PBE run on Ga3Al2Sb5 in R3m, rhombohedral, +4.5% biaxial strain in the (0001) plane, other dimensions held finished: energy relative to the unstrained cell = 38.57 meV/atom, mean in-plane stress, positive in tension = 4.174 GPa
PBE run on MgSnN2 in P3m1 (remark: without LO-TO splitting) finished: highest zone-center phonon = 639 cm⁻¹
SevenNet-l3i5 (machine-learned potential) run on CaTaO3 in Pm-3m, cubic finished: formation energy = -2.8 eV per atom
rev-vdW-DF2 run on Ge4SSe3 in Pm, monoclinic finished: lattice constant a = 4.371 Å, lattice constant b = 3.840 Å, lattice constant c = 10.88 Å, density = 5.087 g/cm³, mean distance to the nearest neighbour = 2.543 Å, β of the conventional cell = 90.33 °
PBE0 run on rhombohedral barium titanate, +3% biaxial strain in the (0001) plane finished: computed band gap = 4.7 eV; vs experimental value: BaTiO3 (P4mm): band gap = 3.3 eV (n-type)
PBE0 run on CuAu-I ordered InGaAs2 in P-4m2, tetragonal finished: computed smallest direct gap = 1.153 eV; vs experimental value: Ga0.5In0.5As (alloy, F-43m): band gap = 0.75 eV
PBE+SOC run on Cs2Pb2Cl3Br3 in P-4m2, tetragonal finished: hole mass (harmonic mean over directions) = 0.109 m_e
GFN1-xTB (tight binding) run on SnC8Si in P1, triclinic finished: density of states within about 0.4 eV of the Fermi level = 0.108 states/eV per atom
WC run on Sn4GePb7 in Cm, monoclinic finished: density of states within about 0.4 eV of the Fermi level = 0.253 states/eV per atom
AM05 run on rock-salt tin monosulfide in Fm-3m, cubic finished: volume = 24 Å³ per atom; vs experimental value: volume = 24.39 Å³/atom (diffraction)
GLLB-SC run on TaNbO5 in Cm, monoclinic, -2.25% biaxial strain in the (001) plane finished: computed band gap = 5.5 eV
PBEsol run on ScC2 in P6/mmm, on the lattice of ScB2 finished: density of states within about 0.2 eV of the Fermi level = 0.516 states/eV per atom, mean Fermi velocity = 5.771 10⁵ m/s, Drude plasma energy (mean over directions) = 7.635 eV, Drude plasma energy (in the basal plane) = 8.430 eV, Drude plasma energy (along c) = 5.724 eV, resistivity times mean free path, ρλ (mean over directions) = 5.724 10⁻¹⁶ Ω m²
PET-OMAD-S (machine-learned potential) run on Te in Pm-3m finished: shear modulus (Hill average) = 6.22 GPa, Young's modulus (Hill average) = 17.91 GPa, elastic constant C11 = 79.95 GPa, elastic constant C12 = 34.92 GPa, elastic constant C44 = 1.56 GPa; vs experimental value: Te (P3121): shear modulus = 16.7 GPa (polycrystal, 298 K); Te (hexagonal, P3121): Young's modulus = 42 GPa
PBEsol run on SiO2 in P1, +2% biaxial strain in the (001) plane finished: computed band gap = 5.7 eV; vs experimental value: unstrained SiO2 (amorphous): band gap = 8.9 eV (approximate)
SevenNet-l3i5 (machine-learned potential) run on TiPtSi in Pnma, orthorhombic finished: formation energy = -1.0 eV per atom
r²SCAN run on GeSi3O8 in P312, trigonal finished: density = 2.440 g/cm³, mean distance to the nearest neighbour = 1.623 Å, lattice constant a = 5.065 Å, lattice constant c = 17.45 Å
r²SCAN run on In2TeSe, two-dimensional crystal, +2% uniaxial strain in its plane, at right angles to a shortest lattice vector, other dimensions held finished: computed smallest direct gap = 1.519 eV
LDA run on Hg2ClI in I4mm, tetragonal (remark: without LO-TO splitting) finished: highest zone-center phonon = 240 cm⁻¹
PBE+rVV10L run on L12 Ni3Ge in Pm-3m finished: mean Fermi velocity = 1.641 10⁵ m/s
r2SCAN+rVV10 run on ScTaMn4 in P-6m2, hexagonal, +2.4% biaxial strain in the (0001) plane, other dimensions held finished: density of states within about 0.4 eV of the Fermi level = 1.250 states/eV per atom
PET-OMAD-S (machine-learned potential) run on Li2TaSbO6 in P4/m, tetragonal, at 12 GPa finished: volume = 11 Å³ per atom
vdW-DF-cx run on β-gallium selenide, -0.8% biaxial strain in the (0001) plane finished: lowest optical phonon at the zone centre (negative if imaginary) = 10.88 cm⁻¹
PBEsol run on C3Si in P-4m2, -2% biaxial strain in the (001) plane finished: energy relative to the unstrained cell = 13.38 meV/atom, mean in-plane stress, positive in tension = -13.48 GPa
PBE+U run on Li2TaVO6 in R-3, rhombohedral finished: electron effective mass = 0.65 electron masses
LDA run on Hf2Zr2AuCu in C2/m, monoclinic, -4.5% biaxial strain in the (010) plane, other dimensions held finished: density of states within about 0.2 eV of the Fermi level = 0.548 states/eV per atom
GFN1-xTB (tight binding) run on CSi2 in Imma, orthorhombic (remark: doubtful: it relaxed to a cell whose proportions differ from the given one's by over 8%) finished: bulk modulus = 130 GPa
PBEsol run on InGa2Al3Sb6 in Pm finished: formation energy = -0.1 eV per atom
PBE run on L10 CoPt in P4/mmm finished: density of states within about 0.2 eV of the Fermi level = 1.068 states/eV per atom, mean Fermi velocity = 3.932 10⁵ m/s, spin polarisation near the Fermi level = -62.41 %, largest spin moment on one atom = 1.845 μB; vs experimental value: ordered moment = 1.7 μB (for Co, on a powder)
PET-MAD-S 1.6 (machine-learned potential) run on ZrTaNb2N4 in P3m1 finished: formation energy = -1.5 eV per atom
PBEsol run on anatase hafnium oxide, +3.6% shear strain between [110] and [001] finished: static dielectric constant = 13; vs experimental value: unstrained HfO2 (phase not stated): static permittivity = 25 (298 K)
LDA run on Sn3CdO4 in Cm, monoclinic (remark: doubtful: it relaxed to a cell whose proportions differ from the given one's by over 8%) finished: lowest optical phonon at the zone centre (negative if imaginary) = -46.08 cm⁻¹
GW (G0W0@PBE) run on InGa2N3 in I-4m2, -1% uniaxial strain along [001] finished: computed smallest direct gap = 1.488 eV